{"formula": "CaZrBi2", "sg": "R-3m", "xc": "MACE-MPA-0 (machine-learned potential)", "heat of formation [eV per atom]": -0.56}
{"formula": "Nb", "sg": "Im-3m, No. 229", "xc": "PBE", "volume per atom [A^3/atom]": 18.1, "experiment": "volume 18.56 Å³/atom (diffraction)"}
{"formula": "MoReS4", "case": "two-dimensional (2D) nanosheet, +3% in-plane biaxial strain", "xc": "r2SCAN", "mean density of states in a window of roughly ±0.2 eV centred on EF [states/eV per atom]": 0.714, "strain energy Es [meV per atom]": 16.50, "mean normal membrane stress (tension positive) [N/m]": 2.496}
{"formula": "SnGeSiN4", "sg": "Pm, No. 6", "case": "-0.5% uniaxial strain parallel to [100]", "xc": "PBEsol", "strain energy Es [meV per atom]": 0.157, "uniaxial stress σ (positive in tension) [GPa]": -0.635}
{"formula": "InGaPAs", "sg": "R3m, No. 160", "xc": "PBEsol", "remark": "doubtful: the gap is so narrow that the bands may be crossed or inverted", "calculated band-gap energy [eV]": 0.09}
{"formula": "AgBiPCl", "case": "two-dimensional (2D) nanosheet, -1% in-plane biaxial strain", "xc": "HSEsol", "calculated minimum direct energy gap [eV]": 1.526}
{"formula": "HfZr2TiSe8", "sg": "I-42m, No. 121", "xc": "HSE06", "remark": "doubtful: the step to a band edge, which was taken from another method's bands, may not hold here", "calculated minimum direct energy gap [eV]": 1.030}
{"formula": "WCrB8", "sg": "C2/m", "case": "+3.6% biaxial strain in the (001) plane", "xc": "PBEsol", "mean density of states in a window of roughly ±0.2 eV centred on EF [states/eV per atom]": 0.135}
{"formula": "TaVN2", "sg": "P-6, No. 174", "case": "at a pressure of 4.5 GPa", "xc": "PBE", "volume per atom [A^3/atom]": 10.4}
{"formula": "ScAlO3", "sg": "R3m", "xc": "PBEsol", "volume per atom [A^3/atom]": 10.4, "experiment": "ScAlO3 (Pnma): volume 9.30 Å³/atom (293 K, diffraction)"}
{"formula": "MnFe5", "sg": "P2/m, No. 10", "case": "biaxially strained by -0.5% in the (010) plane", "xc": "PBEsol", "net magnetization [Bohr magnetons per atom]": 1.86}
{"formula": "InB3As4", "sg": "R3m", "case": "at 3 GPa", "xc": "PBE", "calculated band-gap energy [eV]": 0.00}
{"formula": "W4SeTe7", "sg": "Pm, No. 6", "case": "+3% equibiaxial strain in (001), other strain components zero", "xc": "PBE+D3(BJ)", "mean density of states in a window of roughly ±0.4 eV centred on EF [states/eV per atom]": 0.319, "average in-plane stress (σxx + σyy)/2 (tensile > 0) [GPa]": 5.302}
{"formula": "TaNbO5", "sg": "P2/m, No. 10", "case": "strained +0.75% in shear between [001] and [010]", "xc": "PBEsol", "average electron effective mass [m_0]": 0.66}
{"formula": "HgPbSe2", "sg": "P3m1, No. 156", "xc": "PBE", "heat of formation [eV per atom]": -0.37}
{"formula": "La2YAl3O9", "sg": "P4/mmm, No. 123", "xc": "PBE", "heat of formation [eV per atom]": -3.23}
{"formula": "In4AlPAs4", "sg": "Cm, No. 8", "case": "biaxially strained by -3% in the (010) plane", "xc": "PBEsol", "calculated minimum direct energy gap [eV]": 0.229}
{"formula": "AgCu2Sb", "sg": "F-43m", "case": "at 6 GPa", "xc": "LDA", "mean density of states in a window of roughly ±0.2 eV centred on EF [states/eV per atom]": 0.317, "Fermi-surface average of vF [10⁵ m/s]": 6.236}
{"formula": "rock salt PbSe", "case": "biaxially strained by -2% in the (111) plane", "xc": "PBEsol", "calculated band-gap energy [eV]": 0.00, "experiment": "unstrained PbSe (Fm-3m): band gap 0.27 eV (powder, diffuse reflectance)"}
{"formula": "Al2Ga6Te3Se3S2", "sg": "Pm, No. 6", "xc": "GLLB-SC", "mh* (harmonic average over directions) [m_0]": 0.416}
{"formula": "alpha-CsCl", "sg": "Pm-3m, No. 221", "xc": "PBEsol", "remark": "without LO-TO splitting", "ω_max(Γ) [cm^-1]": 93, "experiment": "CsCl (Pm-3m): highest zone-centre phonon 101 cm⁻¹ (film, far-infrared transmission)"}
{"formula": "C3Si2", "sg": "R3m, No. 160", "case": "biaxially strained by -2% in the (11-20) plane", "xc": "MACE-MPA-0 (machine-learned potential)", "volume per atom [A^3/atom]": 9.5}
{"formula": "NaLaTi2O6", "sg": "Pmm2", "case": "at 10 GPa", "xc": "MACE-MPA-0 (machine-learned potential)", "volume per atom [A^3/atom]": 11.4}
{"formula": "AuSn4", "sg": "Ccce, No. 68", "case": "+1.2% uniaxial strain parallel to [001]", "xc": "LDA", "mean density of states in a window of roughly ±0.2 eV centred on EF [states/eV per atom]": 0.428, "uniaxial stress σ (positive in tension) [GPa]": 0.881}
{"formula": "Al5P3As2", "sg": "R3m", "xc": "PET-OMat-S (machine-learned potential)", "heat of formation [eV per atom]": -0.56}
{"formula": "AgMg", "sg": "R-3m", "xc": "EAM (force field)", "remark": "doubtful: it relaxed to a cell whose proportions differ from the given one's by over 8%", "K0 [GPa]": 64, "experiment": "AgMg (Pm-3m): bulk modulus 66 GPa"}
{"formula": "MgSnO3", "sg": "P4mm", "xc": "LDA", "average electron effective mass [m_0]": 0.21}
{"formula": "Ge4S2SeTe", "sg": "Pm, No. 6", "case": "+2% uniaxial deformation along [100], cell otherwise fixed", "xc": "r2SCAN", "calculated minimum direct energy gap [eV]": 0.999}
{"formula": "MnGe", "sg": "P213", "xc": "r2SCAN+rVV10", "remark": "doubtful: it includes the strain energy of another functional's geometry", "heat of formation [eV per atom]": -0.10}
{"formula": "NiAs-type MnSe", "case": "+1% uniaxial strain parallel to [1-100]", "xc": "B3LYP", "calculated minimum direct energy gap [eV]": 2.633, "maximum local spin moment [Bohr magnetons]": 4.347, "experiment": "MnSe (F-43m): band gap 3.4 eV (film)"}
{"formula": "NbMoAl10", "sg": "R-3", "xc": "MS2", "calculated band-gap energy [eV]": 0.00}
{"formula": "Al4PAs3", "sg": "R3m", "xc": "AM05", "volume per atom [A^3/atom]": 22.4}